First-principles data

With DFT (LDA), we obtain for D019 Fe3Ga (+1.6% uniaxial strain along [0001], other dimensions held) a net magnetic moment μ of 1.36 Bohr magnetons per atom.
Calculations on Zn3SSeTe in #8 (+2.25% shear strain between [001] and [010]) with DFT (PBEsol) (remark: doubtful) yield a relative permittivity εr (electronic contribution, averaged over directions) of 7.651 and an orientationally averaged refractive index in the long-wavelength limit of 2.766.
With DFT (r2SCAN), we obtain for tetragonal perovskite SnTiO3 in P4mm a V/N of 13.3 Å³ per atom.
Calculations on In3Ga2P4Sb in R3m (+1.6% biaxial strain in the (0001) plane) with N12 yield a V/N of 25.1 Å³ per atom.
Calculations on Sc4Ag4AlIn3 in Imm2 with optB88-vdW yield a density of electronic states g(E) within roughly 0.4 eV on either side of the Fermi level of 0.721 states/eV per atom.
With DFT (r2SCAN), we obtain for SrCF in #12 an εs of 7.3.
With DFT (r2SCAN), we obtain for GaAlN2 in I-42d (+2.4% biaxial strain in the (100) plane) a V/N of 11.1 Å³ per atom.
Calculations on Pb3SnO6 in #148 (-1% uniaxial strain along [11-20]) with DFT (r2SCAN) yield an εs of 62.1.
Calculations on WTe3Se8 in #166 (at 1 GPa) with r2SCAN+SOC (remark: doubtful) yield a density of electronic states g(E) within roughly 0.4 eV on either side of the Fermi level of 0.353 states/eV per atom.
Calculations on Sr2Pt2Si3Ge3 in #5 with DFT (PBEsol) yield a density of electronic states g(E) within roughly 0.4 eV on either side of the Fermi level of 0.304 states/eV per atom, a maximum phonon frequency at Γ (simulation cell) of 392.0 cm-1 and an energy of mixing ΔE_mix (reference states: SrPtGe3 and SrPtSi3, both in space group I4mm) of 5.294 meV per atom.
Calculations on InB5P3Sb3 in #156 with MACE-MPA-0 (machine-learned potential) yield a lowest q = 0 optical phonon frequency ν_opt (minus sign if imaginary) of 24.18 cm-1.
Calculations on CrB4 in #71 (-0.8% uniaxial strain along [100]) with hybrid DFT (HSE06) yield a density of electronic states g(E) within roughly 0.2 eV on either side of the Fermi level of 0.061 states/eV per atom, an E_strained − E_unstrained of 0.705 meV per atom and a σ_uniaxial (tensile > 0) of -4.072 GPa.
With PBEsol+SOC, we obtain for VCo3Ga4 in #123 a density of electronic states g(E) within roughly 0.2 eV on either side of the Fermi level of 0.601 states/eV per atom.
As measured, Ca3GeO (Pm-3m) at ambient pressure has a volume of 21.14 Å³/atom (diffraction). Calculations on cubic antiperovskite Ca3GeO in Pm-3m (at 4 GPa) with hybrid DFT (HSE06) yield a V/N of 19.9 Å³ per atom.
With DFT (r2SCAN), we obtain for YSc2In2N5 in C2/m (remark: without LO-TO splitting) a highest optical phonon frequency at Γ of 592 cm-1.
Calculations on TiGeO4 in P21/c with DFT (PBEsol) yield a calculated band gap Eg of 1.48 eV.
Calculations on CsAgSeF6 in #149 with PBEsol+D3(BJ) (remark: doubtful) yield an electron effective mass of 1.51 m0.
Calculations on KLi2F3 in I4/mmm with MS1 yield an E_f of -2.89 eV/atom.
With r2SCAN+D3(BJ), we obtain for Li4CuAsBrCl in #44 a harmonic mean of the directional hole effective masses of 0.915 m0.
Calculations on Ir2PdAl3 in #123 (on the lattice of Ir2PdGa3) with hybrid DFT (HSE06) yield a density of electronic states g(E) within roughly 0.2 eV on either side of the Fermi level of 0.148 states/eV per atom.
With DFT (r2SCAN), we obtain for CuAlTe2 in #160 a lowest q = 0 optical phonon frequency ν_opt (minus sign if imaginary) of 42.90 cm-1.
Calculations on NaZnSeH in #166 (+0.75% biaxial strain in the (11-20) plane) with DFT (PBEsol) yield an εs of 10.6.
As measured, AlAs (F-43m) has a volume of 22.67 Å³/atom (diffraction). With MACE-MPA-0 (machine-learned potential), we obtain for rock-salt AlAs a V/N of 18.4 Å³ per atom.
Calculations on Hf2NbN3 in #71 with rev-vdW-DF2 yield a calculated band gap Eg of 0.00 eV.